Computed values

Crystal & Symmetry & Functional & Result & lab value \\
\hline
KPb₂IO₆ & P2₁/c, No. 14 & r2SCAN shifted to the HSE06 gap & n (E ∥ b, λ = 589 nm) 2.07; n(589 nm) nearly ⊥ ab 2.07; real part of the refractive index at 589 nm with the electric field 9° off the a axis 2.11 & - \\
LaAcInN₃ & P2₁/m, No. 11 & r2SCAN shifted to the HSE06 gap & refractive index at 589 nm at 37° to the c axis 2.95; n (E ∥ b, λ = 589 nm) 3.06; real part of the refractive index at 589 nm with the electric field 31° off the a axis 3.12 & - \\
Lu₄Hf₃O₁₂ & P-1, No. 2 & r2SCAN shifted to the HSE06 gap & n(589 nm) at 53° from the b axis 2.00; real part of the refractive index at 589 nm with the electric field 29° off the a axis 2.03; n(589 nm) at 39° from the b axis 2.04 & - \\
In₂Te₃ & Cc, No. 9 & r2SCAN+rVV10 shifted to the HSE06 gap & real part of the refractive index at 589 nm with the electric field 27° off the a axis 3.49; n (E ∥ b, λ = 589 nm) 3.54; refractive index at 589 nm at 57° to the c axis 3.73 & - \\
Cs₂TiF₇ & C2/c, No. 15 & r2SCAN shifted to the HSE06 gap & refractive index at 589 nm at 59° to the c axis 1.59; n (E ∥ b, λ = 589 nm) 2.15; real part of the refractive index at 589 nm with the electric field 17° off the a axis 3.91 & - \\
theta-Al₂O₃ & - & r2SCAN shifted to the HSE06 gap & refractive index at 589 nm at 18° to the c axis 1.69; real part of the refractive index at 589 nm with the electric field 32° off the a axis 1.69; n (E ∥ b, λ = 589 nm) 1.70 & Al2O3 (R-3c): refractive index = 1.768 (at 590 nm, in the basal plane) \\
NaInTe₂ & I4/mcm, No. 140 & r2SCAN+rVV10 shifted to the HSE06 gap & refractive index perpendicular to the c axis at 589 nm 3.24; refractive index nc at 589 nm 3.63 & - \\
C₂₂H₃₀N₂O₁₂ & P-1, No. 2 & r2SCAN+rVV10 shifted to the HSE06 gap & real part of the refractive index at 589 nm with the electric field 33° off the a axis 1.51; refractive index at 589 nm at 32° to the c axis 1.84; n(589 nm) at 20° from the b axis 1.88 & - \\
TlAcI & R-3m & r2SCAN shifted to the HSE06 gap + spin-orbit coupling & refractive index perpendicular to the c axis at 589 nm 3.59; refractive index nc at 589 nm 3.60 & - \\
K₃Ba₂TcO₆ & C2/m, No. 12 & r2SCAN shifted to the HSE06 gap & n (E ∥ b, λ = 589 nm) 1.30; real part of the refractive index at 589 nm with the electric field 22° off the a axis 1.85; refractive index at 589 nm at 42° to the c axis 2.01 & - \\
KMnCl3 & Pnma & r2SCAN+U shifted to the HSE06 gap & na(589 nm) 1.73; n (E ∥ b, λ = 589 nm) 1.75; refractive index nc at 589 nm 1.74 & - \\
ErScS₃ & Pnma, No. 62 & r2SCAN shifted to the HSE06 gap & na(589 nm) 2.84; n (E ∥ b, λ = 589 nm) 2.75; refractive index nc at 589 nm 2.76 & - \\
Li₄Y₃PuTe₈ & R-3m, No. 166 & r2SCAN+rVV10 shifted to the HSE06 gap & refractive index perpendicular to the c axis at 589 nm 3.29; refractive index nc at 589 nm 2.95 & - \\
La₂SeF₄ & P4₂/mnm, No. 136 & r2SCAN shifted to the HSE06 gap & refractive index perpendicular to the c axis at 589 nm 2.04; refractive index nc at 589 nm 2.01 & - \\
farringtonite Mg₃(PO₄)₂ & - & r2SCAN shifted to the HSE06 gap & refractive index at 589 nm at 57° to the c axis 1.54; n (E ∥ b, λ = 589 nm) 1.55; real part of the refractive index at 589 nm with the electric field 27° off the a axis 1.56 & refractive index = 1.544 (farringtonite, at 589 nm, middle principal value, natural mineral) \\
Bi₂TeSI₂ & Pm, No. 6 & r2SCAN shifted to the HSE06 gap + spin-orbit coupling & n (E ∥ b, λ = 589 nm) 3.68; real part of the refractive index at 589 nm with the electric field 11° off the a axis 3.62; refractive index at 589 nm at 12° to the c axis 3.72 & - \\
Mg3Ta6O11 & P-3m1 & r2SCAN shifted to the HSE06 gap & refractive index perpendicular to the c axis at 589 nm 2.75; refractive index nc at 589 nm 2.73 & - \\
RbAtF₂ & R-3m, No. 166 & r2SCAN shifted to the HSE06 gap + spin-orbit coupling & refractive index perpendicular to the c axis at 589 nm 1.63; refractive index nc at 589 nm 1.74 & - \\
CsGdHgTe₃ & Cmcm, No. 63 & r2SCAN+rVV10 shifted to the HSE06 gap & na(589 nm) 3.15; n (E ∥ b, λ = 589 nm) 2.92; refractive index nc at 589 nm 3.35 & - \\
CeNbO₄Cl & C2/m, No. 12 & r2SCAN shifted to the HSE06 gap & n (E ∥ b, λ = 589 nm) 2.16; n(589 nm) nearly ⊥ ab 2.28; real part of the refractive index at 589 nm with the electric field 9° off the a axis 2.37 & - \\
6H-PbI₂ & - & r2SCAN shifted to the HSE06 gap + spin-orbit coupling & refractive index perpendicular to the c axis at 589 nm 3.08; refractive index nc at 589 nm 2.82 & PbI2 (P-3m1): refractive index = 2.8 (at 589 nm, in the basal plane), refractive index = 2.13 (at 589 nm, along c) \\
RbTmMo₂O₈ & C2/c, No. 15 & r2SCAN shifted to the HSE06 gap & refractive index at 589 nm at 62° to the c axis 2.19; real part of the refractive index at 589 nm with the electric field 22° off the a axis 2.24; n (E ∥ b, λ = 589 nm) 2.25 & - \\
C₃H₁₃CaO₁₁P & P2₁, No. 4 & r2SCAN+rVV10 shifted to the HSE06 gap & real part of the refractive index at 589 nm with the electric field 37° off the a axis 1.52; n (E ∥ b, λ = 589 nm) 1.54; refractive index at 589 nm at 50° to the c axis 1.55 & - \\
Y₂Br₂Cl & C2/m, No. 12 & r2SCAN+rVV10 shifted to the HSE06 gap & real part of the refractive index at 589 nm with the electric field 7° off the a axis 2.02; n(589 nm) nearly ⊥ ab 3.03; n (E ∥ b, λ = 589 nm) 3.85 & - \\
Mg2TaVO6 & R3 & r2SCAN+U shifted to the HSE06 gap & refractive index perpendicular to the c axis at 589 nm 2.05; refractive index nc at 589 nm 2.03 & - \\
SrCo2(AsO4)2 & R-3 & r2SCAN+U shifted to the HSE06 gap & refractive index perpendicular to the c axis at 589 nm 1.90; refractive index nc at 589 nm 1.88 & - \\
K₃LiPd₂O₆ & C2/m, No. 12 & r2SCAN shifted to the HSE06 gap & refractive index n for 589 nm light polarised normal to (001) 2.23; na(589 nm) 2.60; n (E ∥ b, λ = 589 nm) 2.60 & - \\
NaY(CN2)2 & Pbcn & r2SCAN shifted to the HSE06 gap & na(589 nm) 2.34; n (E ∥ b, λ = 589 nm) 1.68; refractive index nc at 589 nm 1.68 & - \\
C₁₈H₂₆N₄O₁₂Zn & P-1, No. 2 & r2SCAN+rVV10 shifted to the HSE06 gap & n(589 nm) at 37° from the b axis 1.58; n(589 nm) at 56° from the b axis 1.76; real part of the refractive index at 589 nm with the electric field 46° off the a axis 1.81 & - \\
CuGaIBr₃ & P1, No. 1 & r2SCAN+rVV10 shifted to the HSE06 gap & n(589 nm) at 31° from the b axis 2.04; refractive index at 589 nm at 32° to the c axis 2.06; n(589 nm) at 62° from the b axis 2.12 & - \\
Bi₂Al₄O₉ & Pbam, No. 55 & r2SCAN shifted to the HSE06 gap & na(589 nm) 2.02; n (E ∥ b, λ = 589 nm) 2.01; refractive index nc at 589 nm 1.98 & - \\
C₃H₇CdCl₂NO₂ & Pna2₁, No. 33 & r2SCAN+rVV10 shifted to the HSE06 gap & na(589 nm) 1.78; n (E ∥ b, λ = 589 nm) 1.72; refractive index nc at 589 nm 1.70 & - \\